Simulation summary

crystal & symmetry & system & method & remark & result & experiment \\
\hline
Li2CaSiO4 & Pmc21 & - & r2SCAN meta-GGA & without LO-TO splitting & maximum zone-center phonon frequency (no LO-TO splitting) 968 cm-1 & - \\
Al2Zr3Te8Cl2 & P-3m1 & element: Te & r2SCAN, with a core hole & - & mean Te 3d5/2 core-level binding energy from core-hole calculations 572.65 eV; span of 3d5/2 XPS binding energies over all tellurium sites 2.33 eV & - \\
HfZnF6 & P312, No. 149 & - & HSE06 hybrid DFT & - & calculated electronic band gap 8.6 eV & - \\
IrSrSi & P2_13, No. 198 & - & anisotropic Eliashberg theory in PBEsol & - & Tc (aniso. Eliashberg) 9.6 K & - \\
GeAsSe & Pnna & - & r2SCAN meta-GGA & - & magnetization M 0.0 μB per atom & - \\
CsSbSCl2 & Cm, No. 8 & - & r2SCAN+rVV10 & - & heat of formation -1.3 eV atom⁻¹ & - \\
tetragonal MgF2 & - & - & GGA-PBEsol & - & V/N 11 Å^3/atom & volume = 10.88 Å³/atom (diffraction) \\
InZn2AgSe4 & I-42m, No. 121 & - & r2SCAN meta-GGA & - & density 5.50 g/cc; ΔE vs. competing phases 16 meV atom⁻¹; cohesive energy (E_coh) 2.97 eV atom⁻¹ & - \\
As2Te2IBr & P3m1 & - & HSE06 hybrid DFT & - & calculated electronic band gap 1.2 eV & - \\
SnS2 & P-3c1, No. 165 & - & r2SCAN+rVV10 & - & heat of formation -0.5 eV atom⁻¹ & SnS2 (P-3m1): formation enthalpy = -167 kJ/mol, or -0.577 eV/atom (298 K) \\
Ag2SrP2 & I4/mmm, No. 139 & - & r2SCAN meta-GGA & - & ω_max(Γ) without LO-TO splitting 359 cm-1; min. optical phonon freq. 16 cm-1; Sr vibrational wavenumber (in phase with its own images) 101 cm-1 & - \\
ReHgO4 & P2_1/c, No. 14 & - & r2SCAN+rVV10 & - & DOS effective mass of electrons mde 4.71 m_0; electron effective mass in the lightest direction 1.47 m_0; energy separation to the next conduction band at the CBM 0.00 eV; hole density-of-states effective mass 5.97 m_0; smallest principal effective mass of holes 1.56 m_0; mh* along the heaviest direction 29.38 m_0 & - \\
Nb2B3Cl & Cmcm & - & r2SCAN+rVV10 & - & V/N 12 Å^3/atom & - \\
KGeSiH & P-3m1 & - & HSE06 hybrid DFT & - & calculated smallest direct gap 2.22 eV & - \\
Ga4Re & Im-3m, No. 229 & - & r2SCAN meta-GGA & - & heat of formation -0.1 eV atom⁻¹ & - \\
GaInMg2 & Pmmm, No. 47 & - & r2SCAN, for the best-conducting or the mean polarisation & - & lowest plasmon energy ħω_p (highest-conductivity or averaged polarization) 12.79 eV & - \\
WO3 & R3, No. 146 & - & G0W0 with the Bethe-Salpeter equation (from r2SCAN) & - & calculated G0W0+BSE optical gap 3.25 eV; lowest G₀W₀-BSE excitation energy at Q = 0 3.25 eV; calculated exciton binding energy included in the optical gap 0.38 eV & WO3 (phase not stated): band gap = 2.8 eV (orthorhombic) \\
GaPd2Sb & Pmn2_1, No. 31 & - & r2SCAN meta-GGA & - & magnetization M 0.0 μB per atom & - \\
Tl2Cu2HfTe4 & C222 & - & Slack's formula on r2SCAN+rVV10's elastic constants & - & Slack-model lattice thermal conductivity κL at 300 K 0.8 W/(m·K) & - \\
Bi2TlLi & P4/mmm, No. 123 & - & r2SCAN+rVV10 & - & V/N 27 Å^3/atom & - \\
ZnCdSe2 & R3m, No. 160 & start: r²SCAN & G0W0@r2SCAN & - & minimum direct G0W0 band gap (r2SCAN starting point) 2.01 eV; offset of the smallest direct gap above the band gap in G0W0 starting from r2SCAN 0.00 eV & ZnCdSe2 (alloy, F-43m): band gap = 2.1 eV (experimental value quoted from Adachi's 2009 compilation) \\
ReGdLiH6 & R3m, No. 160 & - & r2SCAN meta-GGA & - & ω_max(Γ) without LO-TO splitting 1928 cm-1; min. optical phonon freq. 116 cm-1; H vibrational wavenumber (in phase with its own images) 1150 cm-1 & - \\
ScZn2NaO4 & P-3m1, No. 164 & - & HSE06 hybrid DFT & - & V/N 12 Å^3/atom & - \\
KScSe2 & R-3m & - & an optimally tuned hybrid (PBE-based) & - & short-range HFX fraction αSR (tuned) 34.4 %; ⟨r²⟩ − ⟨r⟩² of the Wannier function used for tuning 2.47 Å² & - \\
TiCuKTe3 & C222_1, No. 20 & - & r2SCAN meta-GGA & - & calculated Kane energy EP of the lowest direct interband transition 0.32 eV & - \\
ReTiSi & P-62m, No. 189 & - & anisotropic Eliashberg theory in PBEsol & - & Tc (aniso. Eliashberg) 0.0 K & - \\
YNi4B & P6/mmm & - & r2SCAN+rVV10, from the optical spectrum & - & plasma frequency ωp of the free electrons 3.68 eV & - \\
ZnCdLi2Sb2 & P-4m2, No. 115 & - & HSE06 hybrid DFT & - & calculated smallest direct gap 1.04 eV; calculated band gap with SOC 0.66 eV & - \\
BiAlO3 & Cmcm & - & HSE06 hybrid DFT & - & heat of formation -1.8 eV atom⁻¹ & - \\
Ga2Cu2Se3S & Pm, No. 6 & - & HSE06 hybrid DFT & - & magnetization M 0.0 μB per atom & - \\
ThPdBi & F-43m & - & r2SCAN+rVV10 & - & heat of formation -0.8 eV atom⁻¹ & - \\
PbSb2S4 & R-3m & - & r2SCAN+rVV10 & - & magnetization M 0.0 μB per atom & - \\